{"compound": "rhombohedral GeSb2S2Te2", "space_group": "R3m", "system": "nanosheet, 1 layer thick", "method": "LDA", "remark": "doubtful", "EA [eV]": 4.07}
{"compound": "trigonal MgZn2Se3", "space_group": "P3m1", "system": "(11-20) surface plane, 8.1 Å thick layer", "method": "r²SCAN", "EA [eV]": 3.44}
{"compound": "zinc-blende InP", "system": "(110) surface plane, 12.5 Å thick layer", "method": "HSE06@PBE", "EA [eV]": 3.79, "experiment": "electron affinity = 4.4 eV ((110) face, derived from the photoelectric threshold)"}
{"compound": "trigonal InGaNSb", "space_group": "P3m1", "system": "(11-20) surface plane, 7.8 Å thick layer", "method": "PBE+D4", "EA [eV]": 4.30}
{"compound": "InTe", "space_group": "P63/mmc", "system": "sheet, 2 layers", "method": "PBE+D3(BJ)", "EA [eV]": 4.10}
{"compound": "scheelite-type CaSeO4", "system": "(001) surface plane, 5.8 Å thick layer", "method": "HSE06@PBE", "EA [eV]": 3.26}
{"compound": "rhombohedral GeBi2Te4", "space_group": "R-3m", "system": "nanosheet, 2 layers thick", "method": "LDA", "EA [eV]": 4.53}
{"compound": "Al3Ga5Te2Se2S4", "system": "nanosheet", "method": "GGA-PBEsol", "remark": "doubtful", "EA [eV]": 3.94}
{"compound": "tetragonal TlInSe2", "space_group": "I4/mcm", "system": "(101) surface plane, 10.4 Å thick layer", "method": "r²SCAN", "EA [eV]": 3.42}
{"compound": "Ge3H", "system": "nanosheet, F substitution at the outermost H sites", "method": "HSE06", "EA [eV]": 6.65}
{"compound": "NaAgBi2Cl8", "system": "nanosheet", "method": "PBEsol+D3(BJ)", "EA [eV]": 4.65}
{"compound": "LiGaS2", "system": "thin (11-20)-oriented layer, around 8 Å in thickness, indices relative to the ordered structure's axes", "method": "PBE+D3(BJ)", "EA [eV]": 3.93}
{"compound": "Al2SeS", "system": "nanosheet", "method": "PBE+D3", "remark": "doubtful", "EA [eV]": 3.51}
{"compound": "SnGe4S7Se3", "system": "sheet", "method": "rSCAN", "remark": "doubtful", "EA [eV]": 5.74}
{"compound": "As", "space_group": "Cmce", "system": "sheet, 1 layer", "method": "rev-vdW-DF2", "EA [eV]": 4.09}
{"compound": "trigonal Cd2SSe", "space_group": "P3m1", "system": "(11-20) surface plane, 6.4 Å thick layer", "method": "LDA", "EA [eV]": 4.30}
{"compound": "trigonal SnGe2SeTe2", "space_group": "P3m1", "system": "(010) surface plane, 8.5 Å thick layer", "method": "vdW-DF", "EA [eV]": 3.99}
{"compound": "monoclinic Zn5S3Te2", "space_group": "C2", "system": "(100) surface plane, 17.8 Å thick layer", "method": "r²SCAN", "EA [eV]": 4.07}
{"compound": "Sb2SeTe2", "system": "nanosheet, biaxially strained in-plane by +1.2%", "method": "LDA", "EA [eV]": 4.68}
{"compound": "LiBGeO4", "space_group": "I-4", "system": "(100) surface, 4.6 Å film", "method": "LDA", "EA [eV]": 3.54}
{"compound": "MoSeTe", "space_group": "R3m", "system": "sheet, 2 layers", "method": "LDA", "remark": "doubtful", "EA [eV]": 3.63}
{"compound": "B1 PbS", "system": "(001) surface plane, 11.8 Å thick layer", "method": "GGA-PBE", "EA [eV]": 3.16, "experiment": "PbS (Fm-3m): electron affinity = 4.6 eV (300 K)"}
{"compound": "monoclinic Ga2Al2P3As", "space_group": "Cm", "system": "(010) surface plane, 7.8 Å thick layer", "method": "GGA-PBE", "EA [eV]": 3.89}
{"compound": "tetragonal SnF2", "space_group": "P4_12_12", "system": "(001) surface plane, 10.7 Å thick layer", "method": "GGA-PBE", "EA [eV]": 2.29}
{"compound": "CrSBr", "space_group": "Pmmn", "system": "sheet, 2 layers", "method": "HSE03", "EA [eV]": 5.10}
{"compound": "Bi2Te3", "space_group": "R-3m", "system": "sheet, 2 layers", "method": "LDA", "EA [eV]": 4.66, "experiment": "Bi2Te3 (R-3m): electron affinity = 5.2 eV"}
{"compound": "Sr2SeS", "space_group": "P4/mmm", "system": "(110) surface, 6.2 Å film", "method": "LDA", "EA [eV]": 1.72}
{"compound": "zinc-blende GaSb", "system": "(110) surface plane, 10.8 Å thick layer", "method": "HSE06", "EA [eV]": 3.80, "experiment": "electron affinity = 4.06 eV (single crystal, (110) face, photoelectric threshold minus gap)"}
{"compound": "orthorhombic WSeTe", "space_group": "Pnnm", "system": "nanosheet, 2 layers thick", "method": "LDA", "EA [eV]": 3.91}
{"compound": "rhombohedral Na2Li2TeSe", "space_group": "R3m", "system": "(11-20) surface plane, 9.4 Å thick layer", "method": "HSE06@PBE", "EA [eV]": 1.98}
{"compound": "InSe", "space_group": "R3m", "system": "sheet, 2 layers", "method": "LDA", "EA [eV]": 4.95, "experiment": "InSe (layered, R3m): electron affinity = 4.45 eV (few layers)"}
{"compound": "wurtzite CdSe", "space_group": "P6_3mc", "system": "(10-10) surface plane, 18.7 Å thick layer", "method": "MS2", "EA [eV]": 4.54, "experiment": "CdSe (hexagonal, P63mc): electron affinity = 4.95 eV"}